[rSCAN] Mg2TaO3 (space group P-3m1): formation enthalpy = -2.56 eV/atom
[r²SCAN] Ca2MnO3 (space group Immm): maximum spin magnetic moment on a single atom = 4.494 Bohr magnetons
[r²SCAN+D3(BJ)-ATM+SOC] V2GaC (space group P63/mmc), +2% biaxial strain in the (0001) plane: cell volume per atom = 11.9 Å3/atom
[HSE06+D3] Ga₂TeSe (space group P6̄m2): calculated band-gap energy = 1.02 eV [experiment: GaTe0.5Se0.5 (alloy, monoclinic, C2/m): band gap 1.8 eV (nanostructure, photoluminescence)]
[PET-MAD-S 1.6 (machine-learned potential)] Ga₃InPSb₃ (space group Amm2), under biaxial strain of +3% in the (100) plane: ΔE vs. the undeformed cell = 16.32 meV per atom, average in-plane normal stress (+ tensile, − compressive) = 2.988 GPa
[GFN1-xTB (tight binding)] In₇P₄As₃ (space group R3m), R3m ordered phase, 29% dissimilar pairs: isotropic shear modulus μ (Hill approximation) = 19.47 GPa, E_VRH = 52.79 GPa, elastic stiffness constant C11 = 91.27 GPa, elastic stiffness constant C12 = 47.99 GPa, elastic stiffness constant C13 = 42.92 GPa, elastic stiffness constant C33 = 98.21 GPa
[r²SCAN] FeSc₂CaSe₆ (space group R3̄): cell volume per atom = 24.7 Å3/atom
[PBEsol+U] NaHoO2 (space group R-3m): maximum spin magnetic moment on a single atom = 3.938 Bohr magnetons
[PBEsol+SOC] MnB2 (space group P6/mmm) (remark: not the ground state): magnetization M = 0.58 μB/atom [experiment: saturation moment per atom 0.0833 μB (AlB2 type, bulk magnetic measurements)]
[SevenNet-l3i5 (machine-learned potential)] Co₇Mn (space group P4/mmm): bulk modulus = 154 GPa
[HSE] NiCo₂Mo₃Si₃ (space group P3m1), +1% uniaxial strain parallel to [11̄00]: D(E) averaged from about 0.2 eV below to about 0.2 eV above EF = 0.410 states/eV per atom, ΔE vs. the undeformed cell = 0.195 meV per atom, uniaxial normal stress (compression negative) = 0.769 GPa
[HISS] Al₂Ti₅C₃ MAX phase: D(E) averaged from about 0.2 eV below to about 0.2 eV above EF = 0.213 states/eV per atom
[GGA-PBEsol] W₅Ge₃ (space group I4/mcm), under biaxial strain of -2% in the (001) plane: D(E) averaged from about 0.4 eV below to about 0.4 eV above EF = 0.642 states/eV per atom, ΔE vs. the undeformed cell = 18.14 meV per atom, average in-plane normal stress (+ tensile, − compressive) = -9.375 GPa
[HSE12] Ru₂CuIr₂Co₂ (space group Pm), at the lattice parameters of Co₂Ni₂CuRu₂: magnetization M = 0.94 μB/atom
[BLYP] Cr2FePt9 (space group P4/mmm) (remark: doubtful: it includes the strain energy of another functional's geometry): formation enthalpy = -0.17 eV/atom
[vdW-DF-cx] TlKI₂ (space group R3̄m), P = 8 GPa: cell volume per atom = 32.1 Å3/atom
[HSE06+D3(BJ)] CH₄N₂Te (space group P2₁/c): formation enthalpy = -0.08 eV/atom
[GGA-PBEsol] NaAlGeSe4 (space group I-4), on the lattice of AgAlGeSe4: isotropic shear modulus μ (Hill approximation) = 9.27 GPa, E_VRH = 25.66 GPa, elastic stiffness constant C11 = 45.30 GPa, elastic stiffness constant C12 = 26.66 GPa, elastic stiffness constant C13 = 35.78 GPa
[r²SCAN] TiNi6Al (space group Pmm2): optical reflectance for 589 nm light = 59.95 %, real refractive index (589 nm) = 3.405, k at 589 nm = 3.822, real refractive index (193 nm) = 1.330, k at 193 nm = 1.860
[vdW-DF-C09] Sc₄PAsSb₂ (space group P2/m): D(E) averaged from about 0.2 eV below to about 0.2 eV above EF = 0.201 states/eV per atom
[HSE] ZnSrBaP₂ (space group Cmc2₁): calculated minimum direct energy gap = 1.463 eV
[HSE] kotulskite (PdTe) (space group P63/mmc) (remark: without LO-TO splitting): ω_max(Γ) = 174 cm⁻¹
[GGA-PBEsol] Ca4AgTiN2 (space group Amm2), on the lattice of Ca4AgSnN2: calculated band-gap energy = 0.00 eV
[MACE-MPA-0 (machine-learned potential)] Al₄Ga₂N₃As₃ (space group Cm) (remark: doubtful: it relaxed to a cell whose proportions differ from the given one's by over 8%): isotropic shear modulus μ (Hill approximation) = 35.35 GPa, E_VRH = 94.21 GPa, Poisson's ratio (Voigt–Reuss–Hill average) = 0.332, Vickers hardness HV from an empirical formula = 5.339 GPa, longitudinal sound speed in the polycrystalline material = 5.669 km/s, aggregate shear-wave velocity VS = 2.840 km/s
[rVV10] C₁₆H₁₀HgN₄S₄ (space group C2), under biaxial strain of -0.8% in the (001) plane: ΔE vs. the undeformed cell = 0.009 meV per atom, average in-plane normal stress (+ tensile, − compressive) = -0.209 GPa
[r²SCAN+D3(BJ)] NbMoWReSe8 (space group Pmm2), -0.75% biaxial strain in the (010) plane: D(E) averaged from about 0.4 eV below to about 0.4 eV above EF = 0.408 states/eV per atom, ΔE vs. the undeformed cell = 1.566 meV per atom, average in-plane normal stress (+ tensile, − compressive) = -1.556 GPa
[r²SCAN] Sr₂Mg₂SiSn (space group P2₁/m), at the lattice parameters of Sr₂Mg₂SiGe: ⟨dNN⟩ = 2.951 Å, average nearest-neighbor distance at the 4-coordinate Sn site = 2.888 Å
[HSE12s] Rh₅Hf (space group Cmmm), under biaxial strain of +0.5% in the (001) plane: D(E) averaged from about 0.2 eV below to about 0.2 eV above EF = 0.683 states/eV per atom, ΔE vs. the undeformed cell = 0.934 meV per atom, average in-plane normal stress (+ tensile, − compressive) = 1.981 GPa
[DFT-LDA] Mg₅Hg₃S₇Se (space group P3m1): cell volume per atom = 23.7 Å3/atom
[rVV10] Zn₄Pt₅Co (space group P4/mmm): elastic stiffness constant C13 = 145.8 GPa, elastic stiffness constant C33 = 211.7 GPa, elastic stiffness constant C44 = 74.48 GPa, maximum spin magnetic moment on a single atom = 2.000 Bohr magnetons, magnetocrystalline anisotropy energy (positive for an easy axis) = -0.174 meV per atom, magneto-crystalline anisotropy energy (MAE) per volume (positive values favour an easy axis) = -1.894 MJ/m³
[MS-PBEl] Y2Cu4As5 (space group I4/mmm), +1.6% uniaxial strain along [110], other dimensions held: D(E) averaged from about 0.4 eV below to about 0.4 eV above EF = 0.300 states/eV per atom
[SG4] Sn₂PdAu₄Ag (space group Pmm2): formation enthalpy = -0.16 eV/atom